First-principles data

* Ni4CuAl3 (Cmmm): DFT-r2SCAN cell volume per atom 11.5 A^3/atom
* Mg1 O5 Ti2 (Cmcm): a learned potential, at 300 K with vibrations, on a structure that the potential relaxed and DFT didn't finite-temperature volume V at 300 K (MLIP, vibrations included) 11.36 A^3/atom [experimental value: volume = 11.37 Å³/atom (diffraction)]
* Ir5 Sn7 (P-4n2): DFT-r2SCAN formation enthalpy -0.13 eV per atom
* S5 Zr1 (Cmcm): r2SCAN, with independent particles optical constant k of the film at 365 nm 1.43, film RI at 365 nm 2.16